First-principles data

Formula  Symmetry  Case  Method  Remark  Result  experiment
rhombohedral As2Te3  -  substitutional Be on the Te site (Be_Te) (6-fold site), 1 in 21  rVV10  -  substitution energy 2.56 eV  -
ScZrCoZn  F-43m  substitutional Ta on the Sc site (Ta_Sc), 1 in 8  HSEsol  -  density of states within about 0.4 eV of the Fermi level 0.469 states/eV per atom; spin polarisation near the Fermi level 22.71 %; net spin moment of the cell 7.335 μB; largest spin moment on one atom 1.877 μB  -
post-perovskite MgGeO3  Cmcm  substitutional S on the O site (S_O) (4-fold site), 1 in 18  HSE  -  lattice constant a 2.824 Å; lattice constant b 9.631 Å; lattice constant c 7.260 Å; mean distance from the doped site to its 4 nearest neighbours 2.277 Å; change in volume per atom 8.543 %  -
NbW2  Cmmm  -  r²SCAN  -  lattice constant a 3.202 Å; lattice constant b 13.60 Å; lattice constant c 4.540 Å; density 15.47 g/cm³; mean distance to the nearest neighbour 2.762 Å; shortest distance between two atoms 2.748 Å  -
LiCa4B3N6  Im-3m  -  HSE  -  computed widest gap near the Fermi level 3.344 eV; computed gap between filled and empty levels 3.344 eV  -
YCoAl2  Cmcm  (001) face, 14.0 Å film  r²SCAN  -  density of states within about 0.2 eV of the Fermi level 0.645 states/eV per atom  -
KHS  R3m  (11-20) surface, 12.3 Å film  HISS  -  computed smallest direct gap 4.547 eV  -
RbScS2  R-3m  (11-20) face, 5.7 Å film  TASK  -  computed band gap 2.39 eV  -
NiAuIn2  -  slab cut parallel to the (11-20) plane, about 8 Å thick, with Sn for the outermost In  HSE  -  computed band gap 0.00 eV  -
NaLiH6Si4O12  Cc  -  MACE-MPA-0 (machine-learned potential)  -  transverse speed of sound in a polycrystal 3.612 km/s; elastic Debye temperature 535.1 K  -
NaAlSi  P4/nmm  -  GGA-PBEsol  -  volume 20.6 Å³ per atom  volume 21.03 Å³/atom (diffraction)
ZrNi2Si2  P4/nmm  (100) face, 5.7 Å film  GGA-PBEsol  -  work function 4.58 eV  -
InGa3N2As2  P3m1  (11-20) surface, 9.1 Å film  TM  -  ionization potential 4.58 eV  -
MgRh6SiAs3  P-6m2  neutral Si-on-As antisite defect (Si_As), 33-atom cell  HSE03  -  density of states within about 0.4 eV of the Fermi level 0.337 states/eV per atom  -
RbScTe2  R3m  S substituting for Te (site 2 of 2), 1 in 14  r²SCAN  -  lattice constant a 4.289 Å; lattice constant c 25.50 Å; mean distance from the doped site to its 3 nearest neighbours 2.638 Å; change in volume per atom -1.933 %  -
xifengite (Fe5Si3)  -  -  PBEsol+DMFT  -  largest lasting moment of a d shell in the paramagnet 1.057 μB; largest instantaneous moment of a d shell 1.988 μB  -
CsTlF2  C2/m  (001) face, 16.2 Å film  GGA-PBEsol  -  surface energy 0.18 J/m²  -
Zr2Ni2Ag  P4/mbm  substitutional Al on the Ni site (Al_Ni), 1 in 12  r²SCAN  -  substitution energy 0.34 eV  -
SrLa2SnO6  R-3  substitutional Ba on the Sr site (Ba_Sr), 1 in 4  MS0  doubtful: it includes the strain energy of another functional's geometry  substitution energy 0.77 eV  -
Zr2RhPt3Si4  P-4m2  neutral vacancy on the Si sublattice (V_Si) (site 3 of 3), 40-atom cell  HSE  -  density of states within about 0.4 eV of the Fermi level 0.261 states/eV per atom  -
CmCl3  P63/m  -  MS0  -  computed band gap 3.32 eV  -
Hf6PtTe2  P-62m  (10-10) surface, 6.6 Å film  r²SCAN  -  surface energy 1.29 J/m²  -
Fe5CoNi4  P4/m  -  GGA-PBEsol  without LO-TO splitting  highest zone-center phonon frequency 307 cm⁻¹  -
Ba2GeO2S2  P21/m  (010) face, 15.3 Å film  r²SCAN  -  electron affinity 2.34 eV  -